Calculated properties

Crystal	Space group	Case	Method	Remark	Result	expt.
C6H10S2	P21/c	+1.5% biaxial strain in the (001) plane	LDA	doubtful	mean electron effective mass 0.89 m_e	-
V2SiAs2S2	P-6m2	-	r2SCAN	-	formation energy -0.2 eV/atom	-
Mg2In4AlZnSn4	I222	-1.5% biaxial strain in the (010) plane	PBEsol	-	calculated band gap 0.0 eV	-
Nb2AuC	P63/mmc	+1% biaxial strain in the (11-20) plane	vdW-DF-cx	-	density of states within about 0.2 eV of the Fermi level 0.536 states/eV per atom	-
TaW5Mo	Fmm2	-4.5% biaxial strain in the (001) plane	r2SCAN	-	lattice constant a 3.036 Å; lattice constant b 4.308 Å; lattice constant c 32.73 Å; density 18.56 g/cm³; mean distance to the nearest neighbour 2.635 Å; shortest distance from Ta to its first shell of neighbours 2.635 Å	-
Ga6ZrMg	#8	-	PET-OMAD-S (machine-learned potential)	-	transverse speed of sound in a polycrystal 2.060 km/s; elastic Debye temperature 268.7 K	-
KSnAs	P63mc	-2% biaxial strain in the (10-10) plane	HSE06@PBE	-	calculated band gap 0.7 eV	unstrained KSnAs (P63mc): band gap = 0.65 eV (powder, diffuse reflectance)
GeSc2S2Te2	#25	-	LDA	-	density of states within about 0.4 eV of the Fermi level 0.124 states/eV per atom	-
HfTiN2H2	P4mm	-	HSE06	doubtful: it includes the strain energy of another functional's geometry	formation energy -0.9 eV/atom	-
alpha-lead(IV) oxide	-	-	LDA	doubtful: it relaxed to a cell whose proportions differ from the given one's by over 8%	volume 13 Å³/atom	volume = 13.49 Å³/atom (diffraction)
elpasolite GaKCs2F6	-	-	HSE06	-	calculated band gap 8.7 eV	-
FeIrLuB2	#119	-	r2SCAN	-	density 11.75 g/cm³; mean distance to the nearest neighbour 2.251 Å; lattice constant a 3.718 Å; lattice constant c 9.089 Å; mean distance from the Lu site to its 16 nearest neighbours 2.943 Å	-